PBE run on rock salt carborundum (space group Fm3̄m) finished: density = 3.99 g cm⁻³, formation energy ΔEcp relative to the most competing phases = 738 meV per atom, E_coh = 5.68 eV per atom, D(EF) = 0.18 per eV per atom [expt.: SiC (2H wurtzite, P63mc): density = 3.2 g/cm³ (single crystal, X-ray density, X-ray diffraction); SiC (phase not stated): cohesive energy = 283 kcal/mol (heat of vaporization)]
PBE run on scandium(III) oxide (space group C2/c) finished: density = 3.58 g cm⁻³, formation energy ΔEcp relative to the most competing phases = 95 meV per atom, E_coh = 6.97 eV per atom [expt.: Sc2O3 (Ia-3): cohesive energy = 7.07 eV per atom (heats of formation); Sc2O3 (cubic, Ia-3): density = 3860 kg/m³]
r2SCAN run on Ca₃Al₂As₄ (space group C2/c) finished: enthalpy of formation = -1.15 eV per atom
r²SCAN+U run on InCrF₆ (space group Imma) finished: calculated direct gap Eg^dir = 3.67 eV
PBE run on MoFeP (space group Pnma) finished: average volume per atom = 12.1 Å^3/atom
PBE run on KEuO₂ (space group I4̄2d) finished: net spin moment = 1.50 Bohr magnetons per atom
a study of an altermagnet's splitting in HSE06 (with r²SCAN+U's k-mesh correction) run on lithium iron dioxide (space group P4₃2₁2) (remark: from a coarse k-mesh) finished: average altermagnetic spin splitting (HSE06) = 0.030 eV
r2SCAN run on Mn₅Co₃Sb₄ (space group P4̄2m) finished: average volume per atom = 17.3 Å^3/atom
r2SCAN run on L11 PtCu (space group R3̄m) finished: enthalpy of formation = -0.18 eV per atom
r2SCAN run on YbRu₂P₂ (space group I4/mmm) finished: density = 9.33 g cm⁻³, formation energy ΔEcp relative to the most competing phases = -132 meV per atom, E_coh = 5.37 eV per atom, D(EF) = 0.45 per eV per atom
r2SCAN run on FeAsSe (space group P2₁3) finished: enthalpy of formation = -0.16 eV per atom
PBE run on Cs₂CeF₆ (space group Fm3̄m) finished: net spin moment = 0.00 Bohr magnetons per atom
PBE run on LiMgSn (space group P6̄m2) finished: enthalpy of formation = -0.18 eV per atom
r²SCAN+U run on ε-silver vanadium oxide (space group C2/m) finished: average volume per atom = 12.3 Å^3/atom [expt.: volume = 12.13 Å³/atom (diffraction)]
r2SCAN run on LuScB4 (space group P6/mmm) finished: enthalpy of formation = -0.83 eV per atom
r2SCAN run on SrGaGe (space group P6₃/mmc) finished: enthalpy of formation = -0.61 eV per atom
PBEsol+DMFT at 600 K run on Mn2CrO4 (space group Fd-3m), double counting: following, kelvin: 600 finished: magnetic-ion share of the DOS at whichever edge of that gap has the smaller share = 67 %
HSE06 run on TlSO₃Cl (space group P2₁/m) finished: calculated direct gap Eg^dir = 5.33 eV
r2SCAN run on Rb2Li2SnO4 (space group P21/c) finished: calculated direct gap Eg^dir = 3.21 eV
HSE06 run on LaInTe₂ (space group Pmmn) finished: average volume per atom = 31.3 Å^3/atom
PBE run on Cs₂TiN₂ (space group Ibam) finished: net spin moment = 0.00 Bohr magnetons per atom
PBE run on Hf4Ta2O13 (space group P-1) finished: calculated direct gap Eg^dir = 2.98 eV
r2SCAN run on CrHfN₂ (space group I4₁/amd) finished: net spin moment = 0.72 Bohr magnetons per atom
r2SCAN run on NaBF4 (space group I41/a) finished: density = 2.85 g cm⁻³, E_coh = 4.96 eV per atom [expt.: NaBF4 (orthorhombic, Cmcm): density = 2.47 g/cm³ (293 K)]